First-principles data

Formula, Symmetry, Theory, Remark, Result, experiment
PbS2Se2Ti, "P3m1, #156", r²SCAN+rVV10, doubtful: it includes the strain energy of another functional's geometry, energy of formation -0.72 eV per atom, -
wurtzite InSb, "P6_3mc, #186", PBEsol, -, density 5.673 g/cm³; mean distance to the nearest neighbour 2.820 Å; lattice constant a 4.598 Å; lattice constant c 7.566 Å; mean distance from the Sb site to its 4 nearest neighbours 2.823 Å, "InSb (P63mc): a = 4.571, c = 7.522 Å (nanostructure, X-ray diffraction); InSb (cubic, F-43m): density = 5.78 g/cm³"